At the SevenNet-0 (machine-learned potential) level, PtHgO2 [P21/c] (+2% uniaxial strain along [010]) (remark: doubtful: it relaxed to a cell whose proportions differ from the given one's by over 8%) shows a strain energy Es of 0.552 meV/atom and a uniaxial stress (+ tensile, − compressive) of 0.585 GPa.
At the RPBE level, ordered Ga0.5Al0.5P [P-4m2] (on the lattice of InAlP2) shows a direction-averaged hole mass mh (harmonic mean) of 0.213 m₀.
At the PBEsol level, KLiMn3S6 [C2] (at 12 GPa) (remark: doubtful) shows a mean atomic volume of 14 A^3/atom.
At the PBE+D3(BJ) level, ordered MoS1.25Se0.75 [Pm] (Pm order with 50% unlike pairs) shows a unit-cell edge length a of 5.526 Å, a cell length b of 3.195 Å, a c-axis length of 12.39 Å, a crystal density of 5.928 g/cc, an average nearest-neighbor distance of 2.430 Å and a β (conventional cell) of 90.44 °.
According to r2SCAN, Zr2CoCu [Pm] (+1.5% uniaxial strain along [001]) has an electronic DOS in a window of about ±0.2 eV centered on the Fermi energy of 0.772 states/eV per atom and a Fermi-surface average of vF of 2.470 10⁵ m/s.
At the PBEsol level, Ba2LaAg3O6 [P4/mmm] (+4.5% biaxial strain in the (110) plane, other dimensions held) (remark: doubtful) shows an electronic DOS in a window of about ±0.4 eV centered on the Fermi energy of 0.217 states/eV per atom.
According to PBE, hexagonal CdSe (-1% uniaxial strain along [0001]) has a unit-cell edge length a of 4.401 Å, a c-axis length of 7.088 Å, a crystal density of 5.346 g/cc, an average nearest-neighbor distance of 2.683 Å, a shortest Se–X distance (X in the first shell) of 2.683 Å and a longest Se–neighbour distance in the first coordination sphere of 2.683 Å. Experiment gives unstrained CdSe (P63mc) a = 6.05 Å and a density of 5.66 g/cm³.
According to PBE, ordered In0.5Ga0.5N [P3m1] has a calculated minimum direct energy gap of 0.197 eV. Measurements on In0.5Ga0.5N (alloy, wurtzite, P63mc) find a band gap of 1.75 eV (film, 295 K, optical absorption).
At the r2SCAN level, ZrNF [F-43m] shows a mean atomic volume of 12 A^3/atom.
According to PBEsol, stannite Cu2HgGeS4 [I-42m] (+0.75% biaxial strain in the (001) plane) has a mean atomic volume of 20 A^3/atom. As measured, unstrained Cu2HgGeS4 (I-42m) has a volume of 19.84 Å³/atom (diffraction).
According to PBEsol, Zr4CAs4 [I4/mmm] (at 1 GPa) has a mean atomic volume of 25 A^3/atom.
At the WC level, Cu3Au-type PtNi3 shows an electronic DOS in a window of about ±0.2 eV centered on the Fermi energy of 1.647 states/eV per atom, a Fermi-surface average of vF of 2.520 10⁵ m/s, a spin polarization around the Fermi energy of -66.00 % and a maximum spin magnetic moment on a single atom of 0.739 μ_B.
According to MACE-MPA-0 (machine-learned potential), SrHfNi4Si4 [C2/m] (remark: without LO-TO splitting) has an ω_max(Γ) of 376 cm^-1.
According to PBEsol, NaCl-type GdBi (-0.8% biaxial strain in the (111) plane) has a unit-cell edge length a of 6.278 Å, a crystal density of 9.832 g/cc, an average nearest-neighbor distance of 3.139 Å, a shortest Bi–X distance (X in the first shell) of 3.139 Å, a longest Bi–neighbour distance in the first coordination sphere of 3.139 Å and an out-of-plane strain normal to (111) of 0.848 %. In experiments on unstrained GdBi (Fm-3m), a = 6.3 Å.
According to PBEsol, YbSiCO [P3m1] (remark: 4f levels left out) has a calculated bandgap energy of 0.0 eV.
According to MACE-MPA-0 (machine-learned potential), ordered Hf0.5Zr0.5Mo2 [F-43m] has a mean atomic volume of 18 A^3/atom.